lanthanum indium tin germanide (La4InSnGe4) [P4/m] was studied in PBE, where its V/N equals 26.7 Å3/atom.
Within CHGNet 0.3.0+D3(BJ) (machine-learned potential), gallium aluminum nitride (GaAlN2) [R3m] (at 1.5 GPa) is found to have a V/N of 10.9 Å3/atom.
Within LDA, potassium molybdenum chloride (K2MoCl6) [Fm-3m] is found to have a V/N of 23.4 Å3/atom. In the lab, it shows a volume of 26.55 Å³/atom (diffraction).
Within PBEsol0, Li2NaAs [Fm-3m] is found to have a calculated smallest direct gap of 3.486 eV.
Pb2SSe [C2/m] was studied in r2SCAN (remark: doubtful), where its directional harmonic mean hole mass ⟨1/mh*⟩⁻¹ equals 0.146 m_e.
Within PBE+U, EuNi3Al9 intermetallic [R32] is found to have a cell length a of 7.316 Å and a length of lattice vector c of 27.95 Å.
IrPtAl2 [P4/mmm] (+1% biaxial strain in the (001) plane) was studied in PBEsol, where its DOS near EF (about ±0.2 eV) equals 0.259 states/eV per atom and its mean Fermi speed equals 7.934 10⁵ m/s.
Within PBE+rVV10L, manganese telluride (MnTe) [P63/mmc] (+1.5% biaxial strain in the (11-20) plane) is found to have a calculated bandgap energy of 0.00 eV. In experiments on MnTe (P63/mmc), the band gap is 1.3 eV (roughly, an indirect gap, at liquid-helium temperature, on a bulk sample).
lanthanum scandium oxide (LaScO3) [P-3m1] was studied in HSEsol, where its calculated bandgap energy equals 4.57 eV. In experiments on LaScO3 (Pnma), the band gap is 6.0 eV (onset of optical conductivity).
Ba2BiTaO6 [R-3] (-2% biaxial strain in the (0001) plane) was studied in PBEsol, where its directional harmonic mean hole mass ⟨1/mh*⟩⁻¹ equals 0.398 m_e.
R-phase BiFeO3 (-2% biaxial strain in the (10-10) plane) was studied in PBE (remark: not the ground state), where its DOS near EF (about ±0.2 eV) equals 0.632 states/eV per atom, its DOS spin polarization near EF equals -52.92 %, its maximum atom-resolved spin moment equals 3.192 μB, its energy relative to the unstrained structure equals 4.444 meV/atom and its average in-plane normal stress (+ tensile, − compressive) equals -2.408 GPa. Experimentally, unstrained BiFeO3 (perovskite, R3c) has an ordered moment of 3.7 μB (for Fe, neutron diffraction).
LaZrNO2 [Pmma] (at 2.5 GPa) was studied in PBEsol, where its CBM effective mass equals 0.49 m_e.
Within LDA, MnZn3SeTe3 [Amm2] (at 1 GPa) is found to have a calculated bandgap energy of 0.37 eV.
Within PBE, Al4As3Sb [R3m] (+1.2% biaxial strain in the (10-10) plane) is found to have a calculated bandgap energy of 0.61 eV.
Within WC, Ba2BiNbO6 [P4/mmm] is found to have an enthalpy of formation of -2.50 eV per atom.
tin magnesium oxide (Sn5MgO6) [P4mm] was studied in r2SCAN+D3(BJ), where its V/N equals 17.3 Å3/atom.